Computed values

Sc6Sn2N [#225] was studied in PBEsol, where its atomic volume equals 19.5 Å^3/atom.
SnTiS2Se2 [#156] (at 2 GPa) was studied in LDA, where its atomic volume equals 20.5 Å^3/atom.
TiIrRhIn [#119] was studied in RPA@r2SCAN, where its heat of formation equals -0.70 eV/atom.
Within HSE06, Tl2SiSe3 [#2] (-2.4% biaxial strain in the (001) plane, other dimensions held) (remark: without LO-TO splitting) is found to have a highest phonon wavenumber at q = 0 (without LO–TO splitting) of 467 cm⁻¹.
Within AM05, Ag2Cu [#129] (remark: doubtful: it includes the strain energy of another functional's geometry) is found to have a heat of formation of 0.05 eV/atom.
Within r2SCAN, zinc blende AlAs (-0.75% biaxial strain in the (001) plane) is found to have a strain energy per atom of 0.985 meV atom⁻¹ and a mean biaxial stress (tension positive) of -0.924 GPa.
Within PBEsol, In4AlP2As3 [#160] (remark: doubtful: two programs disagree under PBEsol) is found to have a c-axis κ_lat at 300 K of 13.98 W m-1 K-1.
Within r2SCAN-L, In4N2PAs [#156] is found to have a mean density of states in a window of roughly ±0.2 eV centred on EF of 0.099 states/eV per atom.
Rb2As2Cl3F5 [P1] was studied in HSE06 (remark: doubtful: it includes the strain energy of another functional's geometry), where its heat of formation equals -2.01 eV/atom.
Within HISS+SOC, delta-HfN (+2.4% uniaxial strain along [111], other dimensions held) is found to have a mean density of states in a window of roughly ±0.2 eV centred on EF of 0.249 states/eV per atom, an average electron speed at the Fermi level of 12.66 10⁵ m/s, a strain energy per atom of 9.278 meV atom⁻¹ and a tension-positive uniaxial stress of 10.73 GPa.
ZrNb3O6 [#148] was studied in r2SCAN, where its static dielectric constant equals 14.1.
Rb2Na4Ag2SO3 [#6] was studied in r2SCAN, where its average ε∞ equals 3.430 and its zero-frequency electronic refractive index (directional average) equals 1.852.
Within PBEsol, TiAlSi [#63] is found to have a bulk modulus of 128 GPa.
Within revTPSS, Hf2Rh [#140] (remark: doubtful: it includes the strain energy of another functional's geometry) is found to have a heat of formation of -0.55 eV/atom. In the lab, Hf2Rh (Fd-3m) shows a formation enthalpy of -201 kJ/mol (give or take 0.016).
Cs4AuAgAs2 [C2/m] was studied in HSE06, where its calculated direct gap Eg,dir equals 1.584 eV and its hole eff. mass (directional harmonic avg.) equals 1.141 mₑ.
Ta2NbWSe6 [#146] was studied in PET-OMAD-S (machine-learned potential), where its atomic volume equals 19.5 Å^3/atom.
Within HSE06, NiAu2CuSn2 [#71] (+1.5% uniaxial strain along [001]) (remark: without LO-TO splitting) is found to have a highest phonon wavenumber at q = 0 (without LO–TO splitting) of 184 cm⁻¹.
BaCaBeSb2 [#36] (at 1.5 GPa) was studied in r2SCAN, where its lowest ω_opt(Γ) (< 0 if imaginary) equals 55.56 cm⁻¹.
Within r2SCAN+rVV10, LaIrSb [#194] (on the lattice of LaNiSb) is found to have a mean density of states in a window of roughly ±0.2 eV centred on EF of 0.917 states/eV per atom.
Al5P2AsBi2 [#5] was studied in optPBE-vdW, where its atomic volume equals 25.8 Å^3/atom.
ZrNi2Cu [#123] (on the lattice of TiNi2Cu) was studied in PBEsol, where its mean density of states in a window of roughly ±0.2 eV centred on EF equals 0.368 states/eV per atom, its average electron speed at the Fermi level equals 4.165 10⁵ m/s, its direction-averaged Drude plasma frequency equals 4.113 eV, its in-plane Drude plasma frequency equals 4.533 eV, its unscreened plasma frequency along c equals 3.110 eV and its direction-averaged ρλ equals 14.96 10⁻¹⁶ Ω m².
Ga3Al2P5 [#119] was studied in PBEsol, where its lowest ω_opt(Γ) (< 0 if imaginary) equals 73.88 cm⁻¹, its orientation-averaged phonon thermal conductivity at 300 K equals 39.89 W m-1 K-1, its 300 K lattice thermal conductivity (LTC) transverse to the c axis equals 46.33 W m-1 K-1 and its mean κ_lat of the monoisotopic crystal at T = 300 K equals 40.84 W m-1 K-1.
Within HISS, MnSn [#191] is found to have a magnetization M of 2.07 μ_B/atom.
Ca6SeTe5 [C2/m] was studied in r2SCAN, where its hole eff. mass (directional harmonic avg.) equals 0.366 mₑ.
Al4Se3O2 [C2/m] was studied in PBEsol, where its lowest ω_opt(Γ) (< 0 if imaginary) equals 63.45 cm⁻¹.
Within PET-OMat-S+D3(BJ) (machine-learned potential), RbCdSbCl6 [#149] is found to have a bulk modulus of 15 GPa.
Within r2SCAN, V2Fe [#63] (on the lattice of Ti2Fe) (remark: doubtful) is found to have a magnetization M of 0.13 μ_B/atom.
Within r2SCAN, CuAu-type CuGaS2 (remark: doubtful: two programs disagree under PBEsol) is found to have an average nearest-neighbor distance at the 4-coordinate Ga site of 2.304 Å.
Within r2SCAN, HgZn5S5Se [#156] is found to have a lowest ω_opt(Γ) (< 0 if imaginary) of 25.20 cm⁻¹, an orientation-averaged phonon thermal conductivity at 300 K of 3.223 W m-1 K-1, a 300 K lattice thermal conductivity (LTC) transverse to the c axis of 4.342 W m-1 K-1 and a mean κ_lat of the monoisotopic crystal at T = 300 K of 3.335 W m-1 K-1.
SrFe2O6 [#162] was studied in AM05 (remark: not the ground state), where its atomic volume equals 12.4 Å^3/atom.
Within PBEsol0, Sr2HfSnO6 [C2/m] is found to have a calculated energy gap of 6.52 eV.
Ag2SiO3 [#14] was studied in r2SCAN (remark: doubtful), where its average ε∞ equals 4.060 and its zero-frequency electronic refractive index (directional average) equals 2.015.